Compound	Space group	Case	Theory	Remark	Result	experimental value
Ni2AuIn2	P3m1	(11-20) slab, 4.3 Å film	PBEsol	-	computed electronic band gap 0.00 eV	-
HfZr3C4	Pm-3m	vanadium incorporated on the Zr sublattice, 1 in 12	r²SCAN+SOC	-	density of states within about 0.4 eV of the Fermi energy 0.170 states/eV per atom	-
MgCu2O3	Pmmn	(010) surface, 9.5 Å film	PBEsol	-	computed electronic band gap 0.00 eV	bulk MgCu2O3 (Pmmn): band gap = 1.0 eV
HfZrN2	P-6m2	-	LDA	doubtful: it includes the strain energy of another functional's geometry	ΔEf -2.36 eV per atom	-
CrTiHfN3	Imm2	(010) surface, 4.3 Å film	r2SCAN	-	workfunction 2.98 eV	-
In5AlP6	Pm	-	WC	-	computed largest spacing between adjacent energy levels near the Fermi level 0.653 eV; computed energy of the lowest unoccupied state relative to the highest occupied state 0.653 eV	-
SiGe5P6	-	sheet	PBEsol+D3	doubtful: the result may have an error that comes from the set-up or the analysis	electron affinity χ 4.05 eV	-
WCr2P3	P-6m2	neutral P-site vacancy (next to 6 Cr), 24-atom cell, from the pure elements	r2SCAN	doubtful: it includes the strain energy of another functional's geometry	formation enthalpy 2.88 eV	-
In2PAs	P-4m2	neutral As-on-P antisite, 32-atom cell	PBEsol	-	average nearest-neighbor outward relaxation at the defect site 0.065 Å; greatest distance moved by any host atom 0.065 Å	-
B33 ZrNi	Cmcm	(001) slab, 8.0 Å film	r2SCAN	doubtful: it includes the strain energy of another functional's geometry	surface energy σ 2.05 J m⁻²	-
Zr2Ag	I4/mmm	-	PBEsol	-	density of states within about 0.2 eV of the Fermi energy 0.621 states/eV per atom; average band velocity magnitude at EF 4.180 10⁵ m/s	-
Fe2Ni	Immm	Al substituting for Ni, 1 in 9	PBEsol	-	lattice parameter a 2.488 Å; lattice constant b 3.455 Å; unit cell dimension c 7.740 Å; mean dopant–neighbour distance over the 12 closest atoms 2.529 Å; change in cell volume per atom 0.311 %	-
germanium carbide	P3m1	neutral Ge-site vacancy (site 3 of 5), 30-atom cell, C-rich	PBEsol	-	formation enthalpy 7.71 eV	-
CsRbFCl	P4mm	neutral Cl vacancy, 32-atom cell	r2SCAN	-	total magnetization of the cell 1 μ_B; maximum spin magnetic moment on a single atom 0.016 μ_B	-
CoPtGeSi	Pmn2_1	-	PBEsol	-	density of states within about 0.2 eV of the Fermi energy 0.222 states/eV per atom	-
TiNbAlC	P-6m2	(11-20) slab, 6.2 Å film	PBE	-	density of states within about 0.2 eV of the Fermi energy 0.687 states/eV per atom	-
2H-tin(IV) sulfide	P-3m1	-	r²SCAN+D3(BJ)	-	maximum zone-centre phonon frequency ω_max of the modelled cell 345.1 cm⁻¹	-
manganese antimonide	P6_3/mmc	-	rev-vdW-DF2	-	density of states within about 0.4 eV of the Fermi energy 0.883 states/eV per atom; near-EF spin polarization -34.68 %; maximum spin magnetic moment on a single atom 2.795 μ_B	ordered moment = 3.3 μB (powder, for Mn, 293 K, form factor extrapolated to H = 0, neutron diffraction)
CrMnTe2	P-3m1	-	LDA	-	density of states within about 0.2 eV of the Fermi energy 0.616 states/eV per atom; average band velocity magnitude at EF 3.578 10⁵ m/s; near-EF spin polarization 6.37 %; maximum spin magnetic moment on a single atom 4.029 μ_B	-
LiCaGaAs2	P3m1	(11-20) slab, 6.2 Å film	PBEsol	-	average nearest-neighbor distance 2.548 Å; film thickness measured between the outermost atomic centers 4.658 Å; shortest nearest-neighbor distance 2.359 Å	-
wurtzite aluminum nitride	-	(10-10) slab, 10.8 Å film	PBE0@PBE	-	VBM depth below vacuum 6.97 eV	AlN (P63mc): ionisation energy = 9.5 eV (air-exposed epitaxial film, unchanged after sputter and anneal, synchrotron ARUPS)
Pb2SeTe	R-3m	(11-20) slab, 4.4 Å film	PET-OMAD-S (machine-learned potential)	-	surface energy σ 0.25 J m⁻²	-
AuH4CoO4	P-1	-	rVV10	-	magnetic moment per atom 0.18 μ_B/atom	-
RuRhAl2	P4/mmm	-	r2SCAN	doubtful	density of states within about 0.4 eV of the Fermi energy 0.360 states/eV per atom	-
Ga3Al3AsP2Sb3	P31m	-	PBE+D3(BJ)	-	atomic volume 24.8 Å³/atom	-
BiSbAs2O10	P-1	-	PBE	-	ΔEf -1.04 eV per atom	-
CuAl2SiN4	P-6m2	-	PBEsol	-	lowest optical-branch frequency at the BZ center (negative for an imaginary mode) 121.2 cm⁻¹	-
Cd2HfZrO6	R3	-	LDA	-	atomic volume 12.4 Å³/atom	-
Cs2HfS3	P2_1/m	(010) slab, 7.7 Å film	PBEsol	-	VBM depth below vacuum 4.37 eV	-
WCr2Si6	C222	-	PBEsol	without LO-TO splitting	highest-frequency Γ mode without LO–TO splitting 477 cm⁻¹	-
CoSi2	I4/mmm	Zn substituting for Si, under +1% of biaxial strain in the (001) plane, 1 in 16	PBEsol	-	density of states within about 0.4 eV of the Fermi energy 0.424 states/eV per atom	-
B31 nickel monosilicide	-	-	PET-OMAD-S (machine-learned potential)	-	atomic volume 11.8 Å³/atom	volume = 12.09 Å³/atom (diffraction)